Computed values

According to PBEsol, a neutral F vacancy (V_F) in monoclinic CsSnF2Br (Cm) (supercell of 35 atoms) (remark: doubtful) has a largest spin moment on one atom of 0.103 μB. At the PBEsol level, monoclinic VAlO3(100) (P2_1/m) (t_film = 9.8 Å) (remark: not the ground state) shows a largest spin moment on one atom of 1.589 μB. At the r2SCAN level, a neutral Cl vacancy (V_Cl) in trigonal CsMnBiCl6 (P312) (supercell of 27 atoms) shows a largest spin moment on one atom of 4.558 μB. According to BEEF-vdW, triclinic Li6CuB4O10 (P1) has a largest spin moment on one atom of 0.591 μB. At the r2SCAN level, monoclinic CrHfCN (Cm) shows a largest spin moment on one atom of 2.386 μB. According to HSE06, the (11-20) surface of RbCrSe2 (R3m) (3.8 Å film) has a largest spin moment on one atom of 3.336 μB. According to HSE06, a film with its surfaces parallel to the (110) planes of SrMnZrN3 (ca. 9 Å thick, in the ordered crystal's own setting, outermost Sr sites occupied by Ca) has a largest spin moment on one atom of 2.394 μB. According to r2SCAN, the (100) surface of UNCl (P4/nmm) (15.3 Å film) has a largest spin moment on one atom of 2.052 μB. At the r2SCAN level, a (100) film of CuNb2O6 (about 11 Å thick (on the ordered crystal's own axes)) (remark: not the ground state) shows a largest spin moment on one atom of 0.686 μB. At the LDA level, As on the Te site (As_Te) in cubic CsRbHgTe (F-43m) (sublattice concentration 1/8) (remark: doubtful: differences from other cells or methods may come from unequal k-meshes, smearings or other settings) shows a largest spin moment on one atom of 0.872 μB. According to HSE06, ZnReF6 (R-3) has a largest spin moment on one atom of 1.816 μB. As measured, Ca4IrO6 (R-3c) has an ordered moment of 0.42 μB (for Ir, taking the moments' arrangement from a calculation, at 4 K, by neutron diffraction, on a powder). At the AK13 level, rhombohedral Ca4IrO6 (R-3c) shows a largest spin moment on one atom of 0.636 μB. At the HSE06 level, Cr substituting for Mg (site 1 of 2) in Mg3V2O8 (Cmce) (1 in 6) (remark: doubtful: differences from other cells or methods may come from unequal k-meshes, smearings or other settings) shows a largest spin moment on one atom of 2.789 μB. According to r2SCAN, tetragonal Y2MnSe4 (I4_1/amd) has a largest spin moment on one atom of 4.499 μB. According to HLE17, monoclinic Na3HoCl6 (P2_1/c) has a largest spin moment on one atom of 3.654 μB. According to PBEsol+SOC, rhombohedral FeCuO3 (R-3) (remark: not the ground state) has a largest spin moment on one atom of 1.875 μB and a largest orbital moment on one atom, in size of 0.028 μB.